Simulation summary

BiBaPO$_{6}$ (space group P312) by r2SCAN+D3(BJ)-ATM => volume 14.5 A^3/atom
Zr$_{2}$NbC (space group Cmcm), +2% isotropic strain within the (010) plane by PET-OMat-S (machine-learned potential) => volume 17.1 A^3/atom
InTi$_{2}$ZrB (space group P4/mmm) by AM05 => volume 17.1 A^3/atom
Sc$_{2}$N (space group I4$_{1}$/amd) by PBEsol => volume 15.5 A^3/atom
V4Ni (space group C2/m), -3% biaxial strain in the (001) plane by MEAM (force field) => volume 12.6 A^3/atom
LaMnCoP2 (space group I-4m2) by r²SCAN => volume 16.0 A^3/atom
PdIrTa$_{6}$ (space group I4/mmm) by HSE06 => volume 17.1 A^3/atom
beta1-Cu3Al (space group Fm-3m) by PET-OMat-S (machine-learned potential) => volume 12.4 A^3/atom
CsRb2NbSe3Te (space group Cm), +1% uniaxial strain along [010] by LDA => volume 35.5 A^3/atom
V$_{2}$RbCsN$_{4}$ (space group F$\bar{4}$3m) by r²SCAN => volume 17.7 A^3/atom
CsO4Br (space group I41/amd) by PBEsol => volume 20.1 A^3/atom; vs expt.: volume 20.42 Å³/atom (diffraction)
In3GaPSb3 (space group R3m), at 1.5 GPa by r²SCAN => volume 30.3 A^3/atom